DFT results

We ran PBE on RuCo3Si4 (R3, No. 146) ((0001) in-plane biaxial strain of +2%) and found that its unit cell dimension a is 6.510 angstrom, its c is 7.750 angstrom, its density is 6.835 g/cm^3, its mean nearest-neighbour distance is 2.325 angstrom, its shortest bond length from Co to its first coordination sphere is 2.300 angstrom and its maximum distance from Co to its first-shell neighbors is 2.839 angstrom.
We ran PBEsol on Zr3Ag3Hg2 (Pmm2, No. 25) and found that its unit cell dimension a is 4.956 angstrom, its b is 5.871 angstrom, its c is 5.351 angstrom, its density is 10.65 g/cm^3, its mean nearest-neighbour distance is 2.901 angstrom and its shortest bond length from Ag to its first coordination sphere is 2.850 angstrom.
When MgCdPb2O4 (I4mm) (+1.6% biaxial strain in the (001) plane) is calculated with r2SCAN+rVV10, the unit cell dimension a is 5.852 angstrom, the c is 24.89 angstrom, the density is 7.189 g/cm^3, the mean nearest-neighbour distance is 2.194 angstrom, the shortest bond length from Pb to its first coordination sphere is 2.347 angstrom and the maximum distance from Pb to its first-shell neighbors is 2.360 angstrom.
We ran r2SCAN on NaBiS2 (P4/mmm, No. 123) and found that its unit cell dimension a is 4.062 angstrom, its c is 5.523 angstrom, its density is 5.395 g/cm^3, its mean nearest-neighbour distance is 2.762 angstrom, its shortest bond length from Na to its first coordination sphere is 2.762 angstrom and its maximum distance from Na to its first-shell neighbors is 2.872 angstrom.
We ran r2SCAN on NbMoGe2Si2 (Pm, No. 6) ((001) in-plane biaxial strain of -0.75%) and found that its unit cell dimension a is 6.253 angstrom, its b is 3.365 angstrom, its c is 8.747 angstrom, its density is 7.043 g/cm^3, its mean nearest-neighbour distance is 2.548 angstrom and its shortest bond length from Mo to its first coordination sphere is 2.553 angstrom.
When NdMn2Si2 (I4/mmm) (+1.5% uniaxial strain along [110]) is calculated with PBEsol, the unit cell dimension a is 3.904 angstrom, the c is 10.38 angstrom, the density is 6.515 g/cm^3, the mean nearest-neighbour distance is 2.485 angstrom, the shortest bond length from Nd to its first coordination sphere is 3.029 angstrom and the maximum distance from Nd to its first-shell neighbors is 3.247 angstrom. Experiment gives unstrained NdMn2Si2 (I4/mmm) a = 4.008 Å (X-ray diffraction).
When ZrMoN2 (R-3m) (at 20 GPa) is calculated with r2SCAN, the unit cell dimension a is 3.136 angstrom, the c is 14.68 angstrom, the density is 8.578 g/cm^3, the mean nearest-neighbour distance is 2.183 angstrom, the shortest bond length from N to its first coordination sphere is 2.181 angstrom and the maximum distance from N to its first-shell neighbors is 2.189 angstrom.
We ran PBE+D3(BJ) on γ-GaSe ((0001) in-plane biaxial strain of +2%) and found that its unit cell dimension a is 3.855 angstrom, its c is 23.47 angstrom, its density is 4.904 g/cm^3, its mean nearest-neighbour distance is 2.479 angstrom, its shortest bond length from Ga to its first coordination sphere is 2.454 angstrom and its maximum distance from Ga to its first-shell neighbors is 2.504 angstrom. In experiments on unstrained GaSe (3-layer polytype, R3m), a = 3.755, c = 23.92 Å. In experiments on unstrained GaSe (phase not stated), the density is 5.03 g/cm³ (298 K).
When Cr2HF (P-4m2, No. 115) (at 3 GPa) is calculated with PBE (remark: not the ground state), the unit cell dimension a is 2.701 angstrom, the c is 5.333 angstrom, the density is 5.294 g/cm^3, the mean nearest-neighbour distance is 1.796 angstrom, the shortest bond length from Cr to its first coordination sphere is 1.679 angstrom and the maximum distance from Cr to its first-shell neighbors is 1.679 angstrom.
When NiIrCo (P3m1, No. 156) is calculated with PBEsol (remark: doubtful), the unit cell dimension a is 2.601 angstrom, the c is 6.111 angstrom, the density is 14.37 g/cm^3, the mean nearest-neighbour distance is 2.481 angstrom, the shortest bond length from Ni to its first coordination sphere is 2.443 angstrom and the maximum distance from Ni to its first-shell neighbors is 2.601 angstrom.
When Ni2GeSi (Pmm2, No. 25) is calculated with PBE, the unit cell dimension a is 2.567 angstrom, the b is 3.600 angstrom, the c is 5.970 angstrom, the density is 6.565 g/cm^3 and the mean nearest-neighbour distance is 2.376 angstrom.
We ran PBEsol on σ-Ni2P2O7 ((001) in-plane biaxial strain of -1%) (remark: not the ground state) and found that its unit cell dimension a is 4.405 angstrom, its b is 9.723 angstrom, its c is 5.234 angstrom, its density is 4.349 g/cm^3, its mean nearest-neighbour distance is 1.618 angstrom and its shortest bond length from O to its first coordination sphere is 1.533 angstrom. Measurements on Ni2P2O7 (P21/c) find a = 4.475, c = 5.212 Å (diffraction, on the paper's own axes). Measurements on unstrained Ni2P2O7 (β, C2/m) find a density of 4.1698 g/cm³ (single crystal, 853 K, X-ray density, high-temperature Weissenberg X-ray).
When HfZrS4 (P-3m1, No. 164) (-2.4% [1-100] uniaxial strain) is calculated with PBE+D3(BJ), the unit cell dimension a is 3.556 angstrom, the c is 11.51 angstrom, the density is 5.169 g/cm^3, the mean nearest-neighbour distance is 2.527 angstrom, the shortest bond length from Zr to its first coordination sphere is 2.535 angstrom and the maximum distance from Zr to its first-shell neighbors is 2.552 angstrom.
We ran r2SCAN on HgZnAl6 (P4/mmm, No. 123) ((110) in-plane biaxial strain of -1.2%) and found that its unit cell dimension a is 4.050 angstrom, its c is 8.011 angstrom, its density is 5.407 g/cm^3, its mean nearest-neighbour distance is 2.793 angstrom, its shortest bond length from Zn to its first coordination sphere is 2.779 angstrom and its maximum distance from Zn to its first-shell neighbors is 2.894 angstrom.
When Ni3In2Sb2 (Cm) (+3% biaxial strain in the (010) plane) is calculated with PBE, the unit cell dimension a is 12.76 angstrom, the b is 3.946 angstrom, the c is 5.450 angstrom, the density is 8.126 g/cm^3, the mean nearest-neighbour distance is 2.607 angstrom and the shortest bond length from Ni to its first coordination sphere is 2.543 angstrom.
When WMo6CrN8 (Pm, No. 6) ((001) in-plane biaxial strain of +2%) is calculated with LDA, the unit cell dimension a is 4.945 angstrom, the b is 2.855 angstrom, the c is 11.05 angstrom, the density is 9.829 g/cm^3, the mean nearest-neighbour distance is 2.120 angstrom and the shortest bond length from N to its first coordination sphere is 2.064 angstrom.
When Ge2Si5 (Cm) (at 2 GPa) is calculated with PBEsol, the unit cell dimension a is 16.83 angstrom, the b is 3.872 angstrom, the c is 9.457 angstrom, the density is 3.320 g/cm^3, the mean nearest-neighbour distance is 2.349 angstrom and the shortest bond length from Si to its first coordination sphere is 2.331 angstrom.
We ran PBEsol on alpha-Ti3AlC2 ((0001) in-plane biaxial strain of +1.5%) and found that its unit cell dimension a is 3.097 angstrom, its c is 18.38 angstrom, its density is 4.234 g/cm^3, its mean nearest-neighbour distance is 2.230 angstrom, its shortest bond length from C to its first coordination sphere is 2.074 angstrom and its maximum distance from C to its first-shell neighbors is 2.196 angstrom. In the lab, unstrained Ti3AlC2 (P63/mmc) shows a = 3.07, c = 18.58 Å (polycrystal). In the lab, unstrained Ti3AlC2 (hexagonal, P63/mmc) shows a density of 4.25 g/cm³.
We ran r2SCAN on LuAlHfO5 (Amm2, No. 38) (at 6 GPa) and found that its unit cell dimension a is 10.30 angstrom, its b is 3.807 angstrom, its c is 10.23 angstrom, its density is 7.620 g/cm^3 and its mean nearest-neighbour distance is 1.958 angstrom.
We ran PBEsol on BiTe (R-3m, No. 166) and found that its unit cell dimension a is 4.780 angstrom, its c is 9.684 angstrom, its density is 8.750 g/cm^3, its mean nearest-neighbour distance is 3.197 angstrom, its shortest bond length from Te to its first coordination sphere is 3.197 angstrom and its maximum distance from Te to its first-shell neighbors is 3.197 angstrom. Experimentally, BiTe (tsumoite, P-3m1) has a density of 8.23 g/cm³.
When In3BAs4 (Pm) (+1.5% uniaxial strain along [010]) is calculated with PBE, the unit cell dimension a is 6.788 angstrom, the b is 4.160 angstrom, the c is 7.171 angstrom, the density is 5.370 g/cm^3, the mean nearest-neighbour distance is 2.394 angstrom and the shortest bond length from B to its first coordination sphere is 2.098 angstrom.
When In4Se3S (P3m1) (-1% uniaxial strain along [1-100]) is calculated with PBE+D3(BJ), the unit cell dimension a is 3.960 angstrom, the c is 16.46 angstrom, the density is 5.375 g/cm^3, the mean nearest-neighbour distance is 2.618 angstrom, the shortest bond length from S to its first coordination sphere is 2.551 angstrom and the maximum distance from S to its first-shell neighbors is 2.557 angstrom.
We ran PBE on SnGeSi2O8 (Pmmm, No. 47) and found that its unit cell dimension a is 2.886 angstrom, its b is 6.297 angstrom, its c is 6.374 angstrom, its density is 5.383 g/cm^3, its mean nearest-neighbour distance is 1.847 angstrom and its shortest bond length from Si to its first coordination sphere is 1.759 angstrom.
When SnGe2Se3 (Cm, No. 8) ((001) in-plane biaxial strain of +0.8%) is calculated with PBE, the unit cell dimension a is 18.20 angstrom, the b is 4.099 angstrom, the c is 4.203 angstrom, the density is 5.408 g/cm^3, the mean nearest-neighbour distance is 2.691 angstrom and the shortest bond length from Se to its first coordination sphere is 2.615 angstrom.
We ran PBE on VCr7Co4As12 (Pm) and found that its unit cell dimension a is 5.533 angstrom, its b is 3.485 angstrom, its c is 18.36 angstrom and its ∠(a, c) of the conventional cell is 90.30 deg.
We ran PBE+U on Mn3NiSn2O8 (Imma) and found that its unit cell dimension a is 6.204 angstrom, its b is 12.72 angstrom and its c is 8.993 angstrom.
When Mo4Re (C2/m, No. 12) is calculated with PBEsol, the unit cell dimension a is 12.85 angstrom, the b is 4.409 angstrom, the c is 2.707 angstrom, the density is 12.46 g/cm^3, the mean nearest-neighbour distance is 2.684 angstrom and the ∠(a, c) of the conventional cell is 98.05 deg.
When TiMoS5 (Pmn21, No. 31) (at 1 GPa) is calculated with PBEsol (remark: doubtful: the cell's symmetry or starting geometry may have kept it from a lower structure), the unit cell dimension a is 4.660 angstrom, the b is 4.790 angstrom, the c is 13.93 angstrom, the density is 3.248 g/cm^3, the mean nearest-neighbour distance is 2.220 angstrom and the shortest bond length from S to its first coordination sphere is 2.113 angstrom.
When Ni2Al5 (I4/mmm) (+2.4% uniaxial strain along [110]) is calculated with PBEsol, the unit cell dimension a is 2.843 angstrom, the c is 23.99 angstrom, the density is 4.324 g/cm^3, the mean nearest-neighbour distance is 2.563 angstrom, the shortest bond length from Al to its first coordination sphere is 2.440 angstrom and the maximum distance from Al to its first-shell neighbors is 2.918 angstrom.
We ran PBEsol on 4H-ZnS ((0001) in-plane biaxial strain of +0.8%) and found that its unit cell dimension a is 3.817 angstrom, its c is 12.33 angstrom, its density is 4.160 g/cm^3, its mean nearest-neighbour distance is 2.325 angstrom, its shortest bond length from Zn to its first coordination sphere is 2.322 angstrom and its maximum distance from Zn to its first-shell neighbors is 2.331 angstrom. As measured, unstrained ZnS (4H, P63mc) has a = 3.814, c = 12.46 Å. As measured, unstrained ZnS (phase not stated) has a density of 4100 kg/m³ (Ag-activated scintillator).
When CuZnCrF6 (P-31c, No. 163) is calculated with PBE+U, the unit cell dimension a is 5.270 angstrom and the c is 9.125 angstrom.
When Ba2ZrTiO6 (P4/mmm) (-1.5% biaxial strain in the (001) plane) is calculated with PBE, the unit cell dimension a is 4.091 angstrom, the c is 8.314 angstrom, the density is 6.084 g/cm^3, the mean nearest-neighbour distance is 2.188 angstrom, the shortest bond length from O to its first coordination sphere is 1.982 angstrom and the maximum distance from O to its first-shell neighbors is 2.176 angstrom.